compound; symmetry; case; functional; remark; result; experiment
MnB2; P6/mmm; -; r2SCAN; not the ground state; "density of states within about 0.2 eV of the Fermi level 0.402 states/eV per atom; mean Fermi velocity 3.462 10⁵ m/s; spin polarisation near the Fermi level 50.94 %; largest spin moment on one atom 2.968 μB"; ordered moment 2.6 μB (for Mn, by neutron diffraction)
AlNbAs2Cl2; -; 2D sheet; PBEsol; -; computed band gap 0.15 eV; -
Cr3Hf2ZrN6; #38; -; PBEsol; -; formation energy -1.25 eV/atom; -
LiFeP; #129; -; r2SCAN; -; formation energy -0.56 eV/atom; -
CsCl-type CsAu; Pm-3m; +2.4% uniaxial strain along [001]; PBE; -; computed band gap 1.06 eV; unstrained CsAu (Pm-3m): optical gap 2.6 eV (optical absorption)
ZrPtS2Se2; -; sheet; GLLB-SC; -; hole mass (harmonic mean over directions) 0.616 m_e; -
TiMoRu2; #123; +3% [001] uniaxial strain; r2SCAN; -; computed band gap 0.00 eV; -
PbPtF6; #166; -; SevenNet-l3i5 (machine-learned potential); -; formation energy -1.81 eV/atom; -
V10Pb3Si3; #189; -; MS2; doubtful: it includes the strain energy of another functional's geometry; formation energy 0.05 eV/atom; -
hexagonal Laves phase YOs2; -; -; r2SCAN; -; "lattice constant a 5.267 Å; lattice constant c 8.931 Å; density 14.53 g/cm³; mean distance to the nearest neighbour 2.768 Å; shortest distance from Os to its first shell of neighbours 2.563 Å; longest distance from Os to its first shell of neighbours 2.724 Å"; a = 5.303, c = 8.786 Å (MgZn2 type)
Ni3Au3Sn2; #166; -; r2SCAN; -; "lattice constant a 4.316 Å; lattice constant c 24.14 Å; density 12.85 g/cm³; mean distance to the nearest neighbour 2.596 Å; shortest distance from Sn to its first shell of neighbours 2.497 Å; longest distance from Sn to its first shell of neighbours 2.902 Å"; -
Rb2PbO3; #63; +0.8% [100] uniaxial strain; PBEsol; -; "lattice constant a 10.87 Å; lattice constant b 7.447 Å; lattice constant c 6.027 Å; density 5.803 g/cm³; mean distance to the nearest neighbour 2.318 Å; shortest distance from Pb to its first shell of neighbours 2.031 Å"; unstrained Rb2PbO3 (Pnma): density 5.84 g/cm³ (single crystal, X-ray density, X-ray diffraction)